InGaS2 (space group R3m) / PBE+D3(BJ) / calculated smallest direct gap: 0.933 eV
tetragonal lead tin selenide (Pb<sub>4</sub>SnSe<sub>5</sub>) (space group I4/mmm), under biaxial strain of +2% in the (001) plane / hybrid DFT (HSE06) / calculated smallest direct gap: 0.608 eV
hexagonal LiI, under biaxial strain of +1.2% in the (0001) plane / GW (G0W0 from PBE) / calculated smallest direct gap: 6.347 eV; vs lab value: LiI (P63mc): optical gap 6.12 eV (film, exciton spectrum)
trigonal MgZnAsI (space group P3m1) / r2SCANh / calculated smallest direct gap: 1.410 eV
hexagonal magnesium zinc oxide (MgZn<sub>2</sub>O<sub>3</sub>) (space group P6<sub>3</sub>mc), at a pressure of 6 GPa / DFT-PBEsol / calculated smallest direct gap: 1.375 eV; vs lab value: MgZn2O3 (alloy, P63mc): band gap 3.99 eV (film, optical transmission)
trigonal silver aluminum gallium oxide (Ag<sub>6</sub>Al<sub>5</sub>GaO<sub>12</sub>) (space group P-31m) / DFT-PBEsol / calculated smallest direct gap: 1.547 eV
tetragonal ordered Hf<sub>0.25</sub>Zr<sub>0.75</sub>S<sub>2</sub> (space group P-4m2) / GFN1-xTB (tight binding) / calculated smallest direct gap: 0.689 eV
monoclinic Ga<sub>6</sub>AlP<sub>2</sub>As<sub>5</sub> (space group Cm) / PBEsol0 / calculated smallest direct gap: 2.136 eV
orthorhombic lithium aluminum sulfide (LiAlS<sub>2</sub>) (space group Pmmm) / SCAN / calculated smallest direct gap: 0.947 eV
orthorhombic ordered Ge<sub>0.25</sub>Si<sub>0.75</sub>O<sub>2</sub> (space group Cmmm), under biaxial strain of -1.5% in the (010) plane / DFT (r2SCAN) / calculated smallest direct gap: 4.686 eV
rock-salt AgCl (space group Fm-3m), +3% biaxial strain in the (110) plane, other dimensions held / PBE0@PBE / calculated smallest direct gap: 4.980 eV; vs lab value: unstrained AgCl (Fm-3m): smallest direct gap 5.15 eV (single crystal, direct transition at zone centre)
monoclinic Zr<sub>3</sub>Si<sub>3</sub>N<sub>8</sub> (space group Pm) / hybrid DFT (HSE06) / calculated smallest direct gap: 3.025 eV